Calculated properties

| Crystal | Symmetry | Case | observed | Theory | Calculated minimum direct band gap [eV] |
|---|---|---|---|---|---|
| Cd1 O2 Zn1 | R3m | (11-20) slab, t_film = 6.9 Å | - | DFT (PBEsol) | 0.878 |
| Ga1 In1 Te2 | P63mc | two-dimensional structure, 2 ML | - | HSE06@PBE | 1.502 |
| rutile HfO2 | - | (001) slab, t_film = 8.0 Å | bulk HfO2 (phase not stated): smallest direct gap 5.9 eV | DFT (PBEsol) | 3.269 |
| Ga1 In1 Se1 Te1 | Cm | two-dimensional structure, 2 ML | - | HSE06@PBE | 1.827 |
| Ga2AlAs3 | Imm2 | (010) surface, 12.2 Å film | - | DFT (LDA) | 1.089 |
| Cd1 Pb1 S1 Se1 | R3m | (11-20) slab, t_film = 6.1 Å | - | HSE06@PBE | 2.826 |
| Ag3 P1 S4 | Pmn21 | - | band gap 2.43 eV (powder, diffuse reflectance) | HSE06@PBE | 2.244 |
| monoclinic InTaO4 | - | (010) slab, t_film = 17.4 Å | - | DFT (r2SCAN) | 3.835 |
| B1 N1 | P-6m2 | two-dimensional structure, 2 ML | B1 N1 (hexagonal (h-B1 N1), P63/mmc): smallest direct gap 6.4 eV (film, 300 K, photocurrent spectroscopy) | DFT (LDA) | 4.366 |
| Al1 B1 P2 | R3m | (11-20) slab, t_film = 8.8 Å | - | DFT (PBEsol) | 0.831 |
| rutile-type ZrO2 | - | - | ZrO2 (monoclinic, P21/c): smallest direct gap 5.3 eV (electron energy loss spectroscopy) | hybrid DFT (HSE06) | 5.295 |
| Ag1 Cl1 | P63mc | - | Ag1 Cl1 (Fm-3m): smallest direct gap 5.15 eV | DFT (PBEsol) | 1.051 |
| S1 Se1 Sn2 | Pmn21 | - | - | HSE06@PBE | 1.144 |
| scheelite SrWO4 | I41/a | - | - | HSE06@PBE | 6.252 |
| MgZnO2 | P3m1 | (11-20) surface, 6.6 Å film | MgZnO2 (alloy, P63mc): band gap 4.5 eV (film) | PBE+D3 | 2.336 |
| MgSiO3 | - | (001) film, about 7 Å thick | - | vdW-DF-C09 | 3.212 |
| Ge1 N4 Si2 | P21/m | (010) slab, t_film = 6.0 Å | - | HSE06@PBE | 2.797 |
| B1 CaSe | - | (110) slab, t_film = 4.2 Å | bulk CaSe (Fm-3m): smallest direct gap 4.9 eV (at an unstated temperature) | DFT (LDA) | 2.439 |
| chalcopyrite MgSiAs2 | - | (110) slab, t_film = 8.4 Å | bulk MgSiAs2 (I-42d): band gap 1.83 eV | HSE06@PBE | 1.552 |
| CsCl-type TlI | Pm-3m | - | TlI (Cmcm): band gap 2.79 eV | DFT (r2SCAN) | 2.482 |
| C2 Si1 Ti1 | P3m1 | - | - | hybrid DFT (HSE06) | 1.731 |
| Ga1 Se1 | C2/m | two-dimensional structure, 1-layer-thick film | bulk Ga1 Se1 (phase not stated): smallest direct gap 2.11 eV (77 K, at zone centre, electroreflectance) | DFT (r2SCAN) | 2.580 |